Computed values

compound; symmetry; theory; result; experiment
Co-Ga compound CoGa3; P4_2/mnm; r²SCANh; V/N 15.1 Å^3/atom; volume = 15.60 Å³/atom (diffraction)
AlSb; F-43m; HSEsol; bulk elastic modulus 59 GPa; bulk modulus = 59.3 GPa (sphalerite, 300 K, from elastic constants, ultrasonic wave propagation)